Simulation summary

Task: estimate the PET-OMAD-S (machine-learned potential) result for cubic barium tin oxide (in the PbSnO₃ lattice).
Answer: bulk modulus 178 GPa
Measurements on unstrained BaSnO3 (Pm-3m) find a bulk modulus of 145.8 GPa (polycrystal, 95% dense, ultrasonic pulse-echo).

Q: What does DFT (PBEsol) give for orthorhombic HfNb₂O₈Ti (Cmm2) (biaxially strained by +4.5% in the (010) plane)?
A: The volume is 12.4 Å³ per atom.

Q: What does MS2 give for C15 LaMg₂?
A: The volume is 27.7 Å³ per atom.
Measurements on LaMg2 (Fd-3m) find a volume of 28.27 Å³/atom (diffraction).

Q: What does PBE0@PBE give for a nanosheet of MoSSe (-2% in-plane biaxial strain)?
A: The calculated smallest direct gap is 2.859 eV.

Task: estimate the DFT (r2SCAN) result for cubic FeV (Pm3̄m) (remark: doubtful).
Answer: bulk modulus 113 GPa
When it is measured, the bulk modulus is 176 GPa (ultrasonic pulse-echo).

Task: estimate the RPBE result for monoclinic Ge₄O₈WZr (P2/m) (remark: doubtful).
Answer: density of states within about 0.4 eV of the Fermi level 0.241 states/eV per atom

Task: estimate the DFT (r2SCAN) result for monoclinic NiSi₄Ti₂Zr (Pm) (shear strain of +1.5% between the [100] and [010] directions).
Answer: density of states within about 0.2 eV of the Fermi level 0.515 states/eV per atom

Q: What does DFT (PBE) give for Hg4ZnS5 (R3m) (-2.4% biaxial strain in the (10-10) plane)?
A: The volume is 24.9 Å³ per atom.

Task: estimate the HSE06@PBE result for rutile stannic oxide (P4₂/mnm) (biaxially strained by -2.4% in the (110) plane).
Answer: calculated smallest direct gap 2.857 eV
In the lab, unstrained SnO2 (rutile, P42/mnm) shows a band gap of 3.7 eV.

Task: estimate the DFT-LDA result for cubic vanadium monoselenide (Fm3̄m) (R3̄m symmetry prior to optimization) (remark: not the ground state).
Answer: density of states within about 0.2 eV of the Fermi level 1.606 states/eV per atom, mean Fermi velocity 1.967 10⁵ m/s, spin polarisation near the Fermi level 83.23 % and largest spin moment on one atom 2.637 μB

Task: estimate the SevenNet-0 (machine-learned potential) result for orthorhombic PdPtSi₂ (Pmn2₁).
Answer: volume 15.2 Å³ per atom

Q: What does DFT (PBE) give for rhombohedral HgS₂Zn (R3m)?
A: The volume is 23.4 Å³ per atom.

Q: What does PET-OMAD-S (machine-learned potential) give for Ba3ZrTi2O9 (Cmmm) (+0.8% uniaxial strain along [100])?
A: The volume is 13.3 Å³ per atom.

Task: estimate the PET-OMat-S (machine-learned potential) result for trigonal AsGa₂InSb₂ (P3m1) (external pressure of 6 GPa).
Answer: volume 27.0 Å³ per atom

Q: What does DFT (PBE) give for Cd5Mg5S2Se8 (Cm)?
A: The volume is 27.5 Å³ per atom.

Q: What does PET-OMat-S (machine-learned potential) give for rhombohedral Bi₂CoGeO₆ (R3)?
A: The elastic constant C44 is 34.03 GPa.

Task: estimate the SevenNet-l3i5 (machine-learned potential) result for Cd4CuGaO6 (P2/m).
Answer: lowest optical phonon at the zone centre (negative if imaginary) -123.8 cm⁻¹

Task: estimate the PBE+D3(BJ) result for trigonal S₃TeV₂ (P3m1).
Answer: net magnetic moment 0.26 μB per atom

Task: estimate the DFT-LDA result for trigonal C₅HfSi₄ (P3m1).
Answer: hole mass (harmonic mean over directions) 0.730 m_e

Task: estimate the MACE-MPA-0 (machine-learned potential) result for La2ScAlO6 (C2/m).
Answer: formation energy -3.56 eV per atom

Task: estimate the DFT (PBE) result for tetragonal Co₉InZn₂ (I4mm).
Answer: formation energy 0.13 eV per atom

Task: estimate the PET-OMat-S (machine-learned potential) result for a nanosheet of HfSe₄Zr (remark: without LO-TO splitting).
Answer: highest zone-center phonon frequency 238 cm⁻¹

Task: estimate the DFT (r2SCAN) result for trigonal IrRu₆ (P3̄m1) (external pressure of 6 GPa).
Answer: density of states within about 0.4 eV of the Fermi level 0.791 states/eV per atom

Task: estimate the rev-vdW-DF2 result for orthorhombic SSe₃Sn₄ (Pmm2).
Answer: volume 26.8 Å³ per atom

Task: estimate the DFT (r2SCAN) result for rhombohedral C₆Nb₅Ta (R32) (external pressure of 3 GPa).
Answer: density of states within about 0.4 eV of the Fermi level 0.709 states/eV per atom

Task: estimate the DFT (PBEsol) result for orthorhombic FeMnNi₂ (Pmmm) (biaxially strained by -1.2% in the (001) plane).
Answer: longest distance from Mn to its first shell of neighbours 2.493 Å and strain normal to the (001) plane 0.759 %

Q: What does DFT (PBEsol) give for spinel MgGa2O4 (Fd-3m)?
A: The density is 5.188 g/cm³, the mean distance to the nearest neighbour is 1.979 Å, the lattice constant a is 8.355 Å and the shortest distance from Ga to another atom is 1.999 Å.
In the lab, it shows a density of 5.298 g/cm³ (spinel, X-ray density) and a = 8.281 Å (spinel, single crystal).

Q: What does PET-OMat-S (machine-learned potential) give for Ta6CN2 (C2/m) (-2.4% biaxial strain in the (001) plane)?
A: The volume is 13.4 Å³ per atom.

Q: What does DFT (PBEsol) give for orthorhombic Ge₂HfO₈Si (Cmmm) ([010] axis strained uniaxially by +3.6%)?
A: The uniaxial stress, positive in tension is 14.58 GPa.

Q: What does PET-OMat-S (machine-learned potential) give for rhombohedral GaIn₃N₄ (R3m)?
A: The volume is 15.0 Å³ per atom.

Task: estimate the optB88-vdW result for ZrPtSe4 (P2/m) (remark: doubtful: the gap is so narrow that the bands may be inverted).
Answer: mean electron effective mass 0.53 electron masses

Task: estimate the DFT (PBE) result for cubic tungsten(VI) oxide ([110] axis strained uniaxially by -3%) (remark: without LO-TO splitting).
Answer: highest zone-center phonon frequency 619 cm⁻¹